First-principles data

Formula  Symmetry  System  Method  Remark  Result  lab value
Hg$_4$Cd$_4$PoTe$_7$  F$\bar{4}$3m, cubic  start: HSE06  G0W0 from HSE06 with spin-orbit coupling  -  energy margin of the class assignment at the G0W0 level 0.24 eV; E$_{inv}$ (G0W0, negative for inverted bands) 0.24 eV  -
SiTe2  I-42d  -  r²SCAN  -  magnetization M 0.0 Bohr magnetons per atom  -
LiAg$_3$Si$_2$O$_6$  Pc, monoclinic  -  HSE06  -  computed minimum direct band gap 2.66 eV  -
MnV$_3$Cl$_8$  P$\bar{3}$m1, trigonal  temperature: 300  Boltzmann equation in r2SCAN+U+rVV10  -  mean fractional linewidth ⟨Γ/ω⟩ at room temperature from the r2SCAN+U phonon Boltzmann equation 1.20 %; proportion of κ$_{lat}$ due to intermode phonon tunnelling at room temperature (Boltzmann transport, r²SCAN+U) 3.00 %  -
K$_4$ZnBi$_2$  R$\bar{3}$m, rhombohedral  temperature: 600, bands: hse06, carriers: holes, doping: 19  AMSET without the carriers' screening of phonons (r2SCAN's bands fitted to HSE06's, with spin-orbit coupling)  -  μ$_h$ (AMSET, 600 K) 3 cm²/(V s); hole mobility μ$_h$ at 600 K along the second-highest-mobility axis (AMSET) 4 cm²/(V s); ratio of POP to total scattering rate for holes in the pristine crystal at T = 600 K 97 %; Fröhlich scattering rate for holes in the pristine material at 600 K 370.7 per ps; AMSET-calculated mobility at 600 K for a hole concentration of 10¹⁹ cm⁻³ 3 cm²/(V s); hole conductivity σ$_p$ from AMSET (10¹⁹ holes/cm³, 600 K) 4 S/cm  -
Pb$_4$Sn$_2$Ta$_2$O$_{13}$  Imm2, orthorhombic  -  r²SCAN  -  ΔE$_f$ -2.1 eV per atom  -
Cu$_2$SiTe$_3$  Cc, monoclinic  -  r2SCAN+rVV10  -  B$_0$ 62 GPa  -
Sc$_2$Os$_3$Ge(0001) slab  R$\bar{3}$m, rhombohedral  -  r²SCAN  -  specific surface energy 1.5 J/m^2  -
Mn4SbTe4  I-4  -  r²SCAN  -  B$_0$ 25 GPa  -
CuMg$_2$Se$_6$  P$\bar{3}$, trigonal  -  r2SCAN+rVV10  -  mean atomic volume 21 Å^3/atom  -
Ag$_2$PdO$_3$  R32, rhombohedral  temperature: 900, bands: hse06, carriers: electrons, doping: 19  AMSET without the carriers' screening of phonons (r2SCAN's bands fitted to HSE06's, with spin-orbit coupling)  -  AMSET-calculated electron mobility μ$_e$ at 900 K 10 cm²/(V s); μ$_e$ (AMSET, 900 K, second-best axis) 13 cm²/(V s); relative contribution of polar optical phonons to electron scattering in the pure crystal at 900 K 72 %; electron POP scattering rate at 900 K (undoped crystal) 95.3 per ps; electron mobility at n = 10¹⁹ cm⁻³ and 900 K (AMSET) 9 cm²/(V s); AMSET n-type conductivity at 900 K for n = 10¹⁹ cm⁻³ 14 S/cm  -
half-Heusler YPtSb  -  -  HSEsol  -  magnetization M 0.0 Bohr magnetons per atom  -
W$_4$Si$_3$O$_{16}$  P$\bar{4}$, tetragonal  -  r2SCAN+U  -  volumetric mass density 3.57 g/cc; energy above the lowest-energy combination of other phases 161 meV/atom  -
LiWAs  F$\bar{4}$3m, cubic  ISPIN = 1  r2SCAN+rVV10  -  ΔE$_f$ 0.4 eV per atom  -
Sn$_2$GeAs$_2$  R$\bar{3}$m, rhombohedral  -  vdW-DF3-opt2  -  mean atomic volume 24 Å^3/atom  -
Ca$_3$ZnAl$_2$Si$_3$  P$\bar{6}$2m, hexagonal  -  r²SCAN  -  mean atomic volume 22 Å^3/atom  -
trigonal Y3Ag2AuTe6  P31m  -  HSE06  -  magnetization M 0.0 Bohr magnetons per atom  -
Y$_4$Se$_3$S  Pm$\bar{3}$m, cubic  -  r2SCAN+rVV10  -  computed band gap E$_g$ 0.0 eV  -
AgHg$_2$AlTe$_4$(101) slab  I$\bar{4}$2m, tetragonal  -  r2SCAN+rVV10  perhaps lowered by a distortion  specific surface energy 0.3 J/m^2  -
WO$_3$  P2$_1$, monoclinic  -  r²SCAN  -  mean atomic volume 14 Å^3/atom  WO3 (P21/c): volume 13.24 Å³/atom (diffraction)
MgMo$_2$O$_7$  Pa$\bar{3}$, cubic  -  r²SCAN  -  mean atomic volume 18 Å^3/atom  MgMo2O7 (P21/c): volume 15.68 Å³/atom (diffraction)
RuGaAl  P4/mmm, tetragonal  -  r²SCAN  -  ΔE$_f$ -0.6 eV per atom  -
IrB  F$\bar{4}$3m, cubic  -  an independent-particle absorption spectrum (r2SCAN, shifted to G0W0's gap)  -  photon energy at which the absorption coefficient reaches 1 μm⁻¹ 0.47 eV; computed energy of the absorption threshold above the fundamental gap 0.00 eV; optical birefringence at 589 nm 0.000; refractive index n (λ = 589 nm) 3.90  -
CdP2  I4122  -  HSE06  -  computed band gap E$_g$ 1.4 eV  CdP2 (P43212): band gap 2.02 eV (single crystal, 293 K)